Formula & Space group & System & Functional & Remark & Result & experiment \\
\hline
PbSe & Cmcm & - & r²SCAN & - & calculated smallest direct gap 1.202 eV & PbSe (rocksalt, Fm-3m): smallest direct gap = 0.29 eV (300 K) \\
Ge$_2$SbTe$_5$Ti & #156 & uniaxially strained by -3% along [11-20] & rev-vdW-DF2 & - & largest spin moment on one atom 0.763 μB; energy relative to the unstrained cell 4.822 meV/atom; uniaxial stress, positive in tension -1.633 GPa & - \\
AsB$_4$N$_3$ & #215 & - & GGA-PBEsol & - & calculated smallest direct gap 0.406 eV & - \\
GeSi$_6$Sn & #38 & uniaxially strained by -0.8% along [010] & GFN1-xTB (tight binding) & - & volume 23.2 Å³ per atom & - \\
Ge$_2$PbSi & #160 & keeping the SnSiGe$_2$ lattice & GGA-PBEsol & - & density of states within about 0.2 eV of the Fermi level 0.143 states/eV per atom & - \\
GePt$_2$Si & #26 & - & GGA-PBEsol & without LO-TO splitting & highest zone-center phonon frequency 383 cm⁻¹ & - \\
SrMg2Bi2 & P-3m1 & - & LDA & - & shear modulus (Hill average) 26.05 GPa; Young's modulus (Hill average) 64.26 GPa; elastic constant C11 77.33 GPa; elastic constant C12 26.12 GPa; elastic constant C13 22.52 GPa & - \\
CaO$_6$Sn$_2$Sr & #123 & - & TPSS & doubtful & hole mass (harmonic mean over directions) 1.008 m_e & - \\
BiMnO$_3$ & #146 & - & GGA-PBE & not the ground state & lowest optical phonon at the zone centre (negative if imaginary) 82.35 cm⁻¹ & - \\
MoSe$_2$Te$_2$W & #156 & (0001) biaxial strain, ε = +1.5% & LDA & - & calculated band gap 0.28 eV & - \\
MgS$_5$Zn$_4$ & #160 & (0001) biaxial strain, ε = -3% & PBE+D3 & - & calculated smallest direct gap 2.593 eV & - \\
WO3 & P-421m & +2.4% biaxial strain in the (001) plane & GGA-PBE & - & energy relative to the unstrained cell 5.323 meV/atom; mean in-plane stress, positive in tension 2.049 GPa & - \\
Ag$_2$Mn$_3$Zn$_5$ & #123 & - & GGA-PBEsol & - & volume 13.7 Å³ per atom & - \\
Nb4CNS2 & P-3m1 & - & r²SCAN & - & density of states within about 0.2 eV of the Fermi level 0.516 states/eV per atom & - \\
CoFe$_4$Ni$_3$ & #139 & uniaxially strained by +1.5% along [001] & GGA-PBEsol & - & density of states within about 0.2 eV of the Fermi level 0.892 states/eV per atom; spin polarisation near the Fermi level -30.89 %; largest spin moment on one atom 2.455 μB; energy relative to the unstrained cell 1.130 meV/atom; uniaxial stress, positive in tension 2.292 GPa & - \\
TaNi3Cu3Ga & Pmmm & - & GGA-PBEsol & - & longest distance from Ga to its first shell of neighbours 2.663 Å & - \\
CrSO6 & P4mm & - & LDA+U & - & density of states within about 0.2 eV of the Fermi level 0.187 states/eV per atom & - \\
zircon-type O$_4$PSc & #141 & (001) biaxial strain, ε = -1% & GGA-PBE & - & energy relative to the unstrained cell 1.843 meV/atom; mean in-plane stress, positive in tension -2.397 GPa & - \\
cubic perovskite O$_3$PbTi & - & initialized in Pm-3m symmetry & LDA & - & volume 11.7 Å³ per atom & O3PbTi (P4mm): volume = 12.63 Å³/atom (diffraction) \\
Bi$_2$STe$_2$ & - & freestanding sheet, biaxial in-plane strain ε = +4% & GGA-PBE & - & electron affinity 5.10 eV & - \\
Ge$_5$Pb$_4$Si & #44 & - & r²SCAN & - & volume 29.6 Å³ per atom & - \\
SiSn & #225 & - & GGA-PBE & doubtful: it includes the strain energy of another functional's geometry & energy relative to the Pmm2 structure 185.2 meV/atom & - \\
CN$_3$Ti$_4$ & #65 & (010) biaxial strain, ε = +0.8% & GGA-PBEsol & - & lattice constant a 6.032 Å; lattice constant b 8.432 Å; lattice constant c 3.010 Å; density 5.325 g/cm³; mean distance to the nearest neighbour 2.105 Å; shortest distance from C to its first shell of neighbours 2.094 Å & - \\
Ba$_2$FeHgS$_4$ & #123 & (110) biaxial strain, ε = -0.5% & GGA-PBE & - & calculated band gap 0.00 eV & - \\
Pb$_4$Se$_3$Sn$_2$Te$_3$ & #8 & - & MACE-MPA-0 (machine-learned potential) & - & formation energy -0.45 eV per atom & - \\
RbSr2AsBr2 & P-6m2 & - & r²SCAN & - & elastic Debye temperature 192.4 K & - \\
Pb$_2$SSe & #166 & - & SevenNet-0 (machine-learned potential) & - & formation energy -0.56 eV per atom & - \\
Ge$_2$SSe & #31 & (010) biaxial strain, ε = +1.6% & PBE0@PBE & - & calculated band gap 2.34 eV & unstrained Ge2SSe (alloy, Pnma): band gap = 1.28 eV (optical absorption) \\
MnFe2Ni9 & P-3m1 & -1.5% uniaxial strain along [11-20] & PET-OMat-S (machine-learned potential) & - & volume 11.0 Å³ per atom & - \\
Se$_9$Ta$_2$Te$_2$ & #43 & - & GGA-PBEsol & - & volume 26.6 Å³ per atom & - \\
S$_2$Sn & #227 & uniaxially strained by +0.8% along [111] & PBE0@PBE & - & calculated band gap 2.69 eV & unstrained S2Sn (CdI2 type, berndtite, P-3m1): band gap = 2.2 eV \\
Ba3GeSe4 & Pm-3m & on the lattice of Ba3GeS4 & GGA-PBE & doubtful & calculated band gap 0.97 eV & - \\